Calculated properties

tetragonal PdPb2 (I4/mcm, #140), (1 0 1) slab, t_film = 4.4 Å / GGA-PBEsol / density of states within about 0.2 eV of the Fermi energy 0.471 states/eV per atom
δ-RbPbI3, (0 1 0) slab, t_film = 7.1 Å / GGA-PBEsol / electron affinity (EA) 3.50 eV
FeB-type TiSi (Pnma, #62), (0 1 0) slab, t_film = 3.6 Å / PET-OMAD-S (machine-learned potential) / specific surface energy 2.18 J m-2
InGaNAs (R3m), (11-20) surface, 3.6 Å film / r²SCAN / electron affinity (EA) 3.78 eV
monoclinic SiGe2C2 (Cm, #8) / GGA-PBE / theoretical density 4.659 g/cm^3 / mean nearest-neighbor separation 1.943 Å / lattice parameter a 17.89 Å / b 3.379 Å / c-axis length 4.822 Å / conventional unit cell angle β 105.2 degrees
trigonal CdMgTe2 (P3m1, #156) / r²SCAN / atomic volume 34.5 Å³ per atom
rhombohedral Sn2Ge2SSe3 (R3m, #160), neutral S-on-Sn antisite (next to 3 Se), 32-site supercell / GGA-PBE / calculated maximum gap around the Fermi energy 0.346 eV / calculated electronic gap between occupied and empty levels 0.346 eV
GaAl2AsSb2 (P3m1), (11-20) surface, 4.3 Å film / HSE06@PBE / calculated energy gap 2.10 eV
orthorhombic Ti2SO (Imm2, #44), (0 1 0) slab, t_film = 9.2 Å / GGA-PBE / work function φ 2.99 eV
rhombohedral MgPbCSe (R3m, #160), (11-20) slab, t_film = 3.9 Å / vdW-DF-C09 / electron affinity (EA) 4.42 eV
tetragonal PtAl (P4/mmm, #123) / GGA-PBEsol / lattice parameter a 3.192 Å / c-axis length 2.814 Å / theoretical density 12.86 g/cm^3 / mean nearest-neighbor separation 2.660 Å / smallest interatomic separation 2.660 Å; vs experimental value: PtAl (P213): density = 12.8 g/cm³ (X-ray)
chalcopyrite CdSnAs2, (1 1 0) slab, t_film = 6.5 Å / HSE06+D3(BJ) / electron affinity (EA) 4.49 eV; vs experimental value: CdSnAs2 (I-42d): electron affinity = 4.9 eV
rhombohedral K4ZnAsP (R3m, #160), Al incorporated on the Zn sublattice, sublattice concentration 1/4 / GGA-PBEsol / lattice parameter a 5.660 Å / c-axis length 26.33 Å / mean dopant–neighbour distance over the 2 closest atoms 2.263 Å / ΔV/V (per-atom volumes) 1.902 %
ZnAl6SiN8 (Pm), neutral Al interstitial, 32-atom cell / PBE+D4 (remark: doubtful) / net spin magnetization integrated over the cell 0.177 μB / maximum site-projected spin moment 0.104 μB
tetragonal Pb3Se2Te (I4/mmm, #139), (1 1 0) slab, t_film = 12.5 Å / GGA-PBE / E_vac − E_VBM 4.35 eV
cubic NdB6 (Pm-3m, #221), neutral B vacancy, 28-site supercell / GGA-PBEsol / average displacement of first-nearest-neighbor atoms away from the defect site -0.026 Å / maximum atomic displacement in the host lattice 0.065 Å
tetragonal Th2Al (I4/mcm, #140) / r²SCAN / density of states within about 0.2 eV of the Fermi energy 0.926 states/eV per atom
InGa4P3As2 (Cm) / HSE06@PBE / calculated maximum gap around the Fermi energy 0.805 eV / calculated electronic gap between occupied and empty levels 0.805 eV
tetragonal Ti2Cu (I4/mmm, #139), Hf incorporated on the Ti sublattice, sublattice concentration 1/18 / r²SCAN / lattice parameter a 2.937 Å / c-axis length 10.73 Å / mean dopant–neighbour distance over the 12 closest atoms 2.871 Å / ΔV/V (per-atom volumes) 1.214 %
Sn4S5Se3 (Pm) / PBE+D3(BJ) / calculated maximum gap around the Fermi energy 0.798 eV / calculated electronic gap between occupied and empty levels 0.798 eV; vs experimental value: SnS1.25Se0.75 (alloy, P-3m1): optical gap = 1.71 eV (300 K, piezoreflectance)
MgZnO2 (Cmmm), (010) surface, 7.9 Å film / PBE+D3 / specific surface energy 3.47 J m-2
trigonal W3MoSSe7 (P3m1, #156), Ta incorporated on the W sublattice (site 3 of 3), sublattice concentration 1/9 / GGA-PBE (remark: doubtful: it includes the strain energy of another functional's geometry) / substitutional energy -0.71 eV
tetragonal HfZrN2 (P4/mmm, #123), (1 1 0) slab, t_film = 6.8 Å / rVV10 / density of states within about 0.2 eV of the Fermi energy 0.391 states/eV per atom
orthorhombic InBr (Cmcm, #63), nanosheet, 2-layer slab / rev-vdW-DF2 / energy of cleavage 0.33 J m-2